crystal & space group & system & method & remark & result & measured \\
\hline
fluorine & Cmce & - & HSE06+D3 & - & lowest optical phonon frequency at Γ (imaginary shown as negative) 34.43 cm⁻¹ & - \\
ordered AgBTeS$_{0.5}$Se$_{0.5}$ & C2 & - & DFT-HSE06 & - & E$_{form}$ -0.06 eV per atom & - \\
Ti$_{4}$Pt$_{4}$In$_{2}$BiSb & I$\bar{4}$ & +3% uniaxial deformation along [110] & DFT-PBEsol & doubtful & ε$_{s}$ 28.4 & - \\
NaBa$_{4}$CuC$_{2}$O$_{10}$ & I$\bar{4}$2m & under 6 GPa & DFT-HSE06 & - & theoretical band gap 2.91 eV & - \\
AlLaZnIn$_{2}$ & I$\bar{4}$m2 & - & PBEsol+D3(BJ) & - & E$_{form}$ -0.31 eV per atom & - \\
In5AlP4As2 & P3m1 & +1.6% biaxial strain in the (0001) plane & evGW0@r2SCAN & - & theoretical lowest direct bandgap 1.189 eV & - \\
Sc$_{2}$NbZn & P4/mmm & - & mBEEF & - & V/N 19.6 Å3/atom & - \\
BaZnAgGe$_{2}$ & I$\bar{4}$m2 & - & DFT (LDA) & doubtful: it includes the strain energy of another functional's geometry & E$_{form}$ -0.40 eV per atom & - \\
Mo$_{2}$IrNi & Pmm2 & - & PET-OMat-S (machine-learned potential) & - & E$_{form}$ -0.17 eV per atom & - \\
Al$_{3}$PAs$_{2}$ & P3m1 & under 1.5 GPa & RS-DDH & - & theoretical band gap 2.00 eV & - \\
HfSn$_{2}$GeO$_{8}$ & Pmmm & - & DFT-PBEsol & - & aggregate shear-wave velocity V$_{S}$ 3.604 km s⁻¹; Debye temperature from elastic constants 528.6 K & - \\
PbSWO$_{6}$ & P3 & - & DFT-PBEsol & - & electron effective mass m* 1.11 m_0 & - \\
LuSb₂O₄Cl & P4/mmm & biaxial ε∥ = +0.8%, (100) plane & r2SCAN+D3(BJ) & without LO-TO splitting & highest-frequency Γ mode without LO–TO splitting 578 cm⁻¹ & - \\
white tin (tin) & - & -3.6% uniaxial deformation along [100] & DFT-HSE06 & doubtful & energy relative to the unstrained structure 6.923 meV atom⁻¹ & - \\
Sr$_{2}$AlFeO$_{6}$ & Fm$\bar{3}$m & - & DFT-PBEsol & not the ground state & Poisson's ratio (Voigt–Reuss–Hill average) 0.251; longitudinal wave velocity of the polycrystalline aggregate 7.646 km s⁻¹; aggregate shear-wave velocity V$_{S}$ 4.411 km s⁻¹; Debye temperature from elastic constants 663.5 K & - \\
delafossite silver aluminate & R$\bar{3}$m & (0001) in-plane biaxial strain of +1%, no out-of-plane cell relaxation & DFT-HSE06 & - & theoretical band gap 2.82 eV & unstrained AgAlO2 (R-3m): optical gap 3.6 eV (powder, diffuse reflectance) \\
Zr$_{2}$MoAu & Fm$\bar{3}$m & +2% biaxial strain parallel to (001) & EAM (force field) & - & lowest optical phonon frequency at Γ (imaginary shown as negative) 100.1 cm⁻¹ & - \\
ordered HgS$_{0.75}$Se$_{0.25}$ & Pmn2$_{1}$ & - & DFT-PBEsol & without LO-TO splitting & highest-frequency Γ mode without LO–TO splitting 275 cm⁻¹ & - \\
Nb$_{5}$VAl$_{2}$ & I4/mmm & - & TM & - & V/N 16.7 Å3/atom & - \\
CdMg3Te4 & Pmm2 & - & PET-OMat-S (machine-learned potential) & without LO-TO splitting & highest-frequency Γ mode without LO–TO splitting 265 cm⁻¹ & - \\
ordered CaSe$_{0.25}$Te$_{0.75}$ & Cmmm & -3% uniaxial deformation along [010] & DFT-r2SCAN & - & longest Te bond length in the first coordination shell 3.216 angstrom; mean lateral strain ε$_{lat}$ 0.452 % & - \\
Ba$_{3}$Au$_{2}$Cu$_{2}$As$_{4}$ & P$\bar{3}$m1 & - & DFT-PBEsol & - & E$_{form}$ -0.66 eV per atom & - \\
Al$_{4}$Pb & I4/m & - & DFT-HSE06 & - & density of states within about 0.2 eV of the Fermi energy 0.392 states/eV per atom & - \\
LaPtNiSn & R3m & - & vdW-DF-cx & - & E$_{form}$ -0.66 eV per atom & - \\